{"compound": "KLaTi₂O₆", "space_group": "No. 38", "method": "PBE", "theoretical lowest direct bandgap [eV]": 2.490}
{"compound": "GaAlAsSb", "space_group": "P3m1", "method": "PBEsol", "remark": "doubtful: the gap is so narrow that the bands may be crossed or inverted", "theoretical lowest direct bandgap [eV]": 0.128}
{"compound": "ordered CdSe₀.₅Te₀.₅", "space_group": "No. 156", "method": "HSE06", "theoretical lowest direct bandgap [eV]": 1.230}
{"compound": "SnMgO₂", "space_group": "No. 6", "system": "P = 1.5 GPa", "method": "HSE06", "theoretical lowest direct bandgap [eV]": 2.284}
{"compound": "Na₂H₂SbCl", "space_group": "No. 6", "system": "P = 4 GPa", "method": "PBE", "theoretical lowest direct bandgap [eV]": 0.939}
{"compound": "AlB₃N₄", "space_group": "No. 25", "system": "P = 1 GPa", "method": "revPBE+D3", "theoretical lowest direct bandgap [eV]": 2.765}
{"compound": "ordered Mg₀.₅Zn₀.₅HfO₃", "space_group": "No. 146", "method": "GW (G0W0 from PBE)", "theoretical lowest direct bandgap [eV]": 6.449}
{"compound": "ordered Mg₀.₅Zn₀.₅O", "space_group": "No. 115", "system": "(001) in-plane biaxial strain of +1.2%", "method": "HSE06@PBE", "theoretical lowest direct bandgap [eV]": 3.597, "measured": "Mg0.5Zn0.5O (alloy, P63mc): band gap 4.5 eV (film)"}